B-ditantalum pentoxide, +1.5% uniaxial strain along [100]
functional: PBEsol
cell volume per atom: 12.0 A^3/atom
experiment: unstrained Ta2O5 (Pmmm): volume 12.73 Å³/atom (diffraction)

HfTe3Se [Ama2]
functional: r2SCAN
cell volume per atom: 30.5 A^3/atom

Ca3Fe2O5Br2 [I4/mmm, #139], -4.5% biaxial strain in the (001) plane
functional: rev-vdW-DF2
cell volume per atom: 14.7 A^3/atom

15R-SiC [R3m], -1.6% uniaxial strain along [1-100]
functional: MEAM (force field)
cell volume per atom: 10.3 A^3/atom
experiment: unstrained SiC (P3m1): volume 10.34 Å³/atom (diffraction)

Ir2Rh3Ag [P3m1, #156]
functional: r2SCAN
cell volume per atom: 14.5 A^3/atom

BaSr4SnS6 [C2/m, #12]
functional: PET-MAD-S 1.6 (machine-learned potential)
cell volume per atom: 28.1 A^3/atom

VSn2PtSe8 [P3m1, #156], -0.8% uniaxial strain along [0001]
functional: r2SCAN+rVV10
cell volume per atom: 23.4 A^3/atom

Rb2LiAsF6 [Fm-3m, #225], -3.6% uniaxial strain along [001]
functional: HSE06
cell volume per atom: 15.0 A^3/atom